Computed values

BN (space group F-43m, no. 216), -0.8% isotropic strain within the (001) plane by r2SCAN meta-GGA → volume 6 A^3/atom; vs measured: unstrained BN (F-43m): volume = 5.91 Å³/atom (diffraction)
HfCl4 (space group P2/c) by PET-OMat-S+D3(BJ) (machine-learned potential) → volume 27 A^3/atom; vs measured: volume = 27.35 Å³/atom (diffraction)
CrSi (space group P213) by PET-OMAD-S (machine-learned potential) → volume 12 A^3/atom; vs measured: volume = 12.33 Å³/atom (diffraction)
CuIn2SbS2 (space group I-4m2, no. 119) by DFT (PBEsol) → volume 25 A^3/atom
CuRh2O4 (space group Fd-3m, no. 227) by DFT (PBEsol) → volume 11 A^3/atom; vs measured: CuRh2O4 (I41/amd): volume = 10.76 Å³/atom (295 K, diffraction)
RuNiSi4 (space group C2/m, no. 12) by DFT-LDA → volume 13 A^3/atom
stannite-type CuZn2InSe4 by r2SCAN meta-GGA → volume 24 A^3/atom
ordered HgTe0.75Se0.25 (space group P-43m, no. 215), uniaxial [110] strain of +1.6% by PET-OMAD-S (machine-learned potential) → volume 33 A^3/atom
Sr2RuSnO6 (space group I4/m) by DFT (PBE) → volume 13 A^3/atom
LaFe2P2 (space group I4/mmm, no. 139), -1.6% isotropic strain within the (001) plane by DFT (PBE) → volume 16 A^3/atom
Sn2GeC (space group P-4m2, no. 115), external pressure of 6 GPa by DFT (PBE) → volume 21 A^3/atom
ordered In0.25Ga0.75Sb (space group P-4m2, no. 115), ordered variant in Pmm2 by DFT (PBEsol) → volume 30 A^3/atom
ordered Cd0.25Mg0.75O (space group Cm, no. 8) by SevenNet-0 (machine-learned potential) → volume 13 A^3/atom
NaSnN (space group P6_3mc, no. 186) by PET-MAD-S 1.6 (machine-learned potential) → volume 18 A^3/atom; vs measured: volume = 17.44 Å³/atom (220 K, diffraction)
InAlO3 (space group P6_3/mmc, no. 194), external pressure of 6 GPa by DFT (PBE) → volume 11 A^3/atom
ordered MnS0.5Te0.5 (space group Pm, no. 6), uniaxial [100] strain of +0.75% by DFT (PBEsol) → volume 22 A^3/atom
ZrS2 (space group P4_2/nmc, no. 137) by DFT (PBE) → volume 21 A^3/atom
ordered Sc0.5In0.5N (space group C2, no. 5) by SevenNet-0 (machine-learned potential) → volume 12 A^3/atom
IrPt3Ge2Si2 (space group Pm, no. 6), +3% isotropic strain within the (001) plane by rev-vdW-DF2 → volume 16 A^3/atom
MgGeSi2N4 (space group I-4), at 8 GPa by DFT (PBEsol) → volume 11 A^3/atom
AlB2-type ScB2, uniaxial [11-20] strain of +2% by DFT (PBE) → volume 10 A^3/atom; vs measured: unstrained ScB2 (P6/mmm): volume = 10.08 Å³/atom (diffraction)
MoPBr (space group P-6m2) by PBE+D3(BJ) → volume 18 A^3/atom
A15 Mo3Ga, external pressure of 1.5 GPa by PET-OMAD-S (machine-learned potential) → volume 15 A^3/atom; vs measured: Mo3Ga (Pm-3n) at ambient pressure: volume = 15.06 Å³/atom (40 K, diffraction)
Mn5Sn3 (space group P6_3/mcm, no. 193) by DFT (PBE) → volume 17 A^3/atom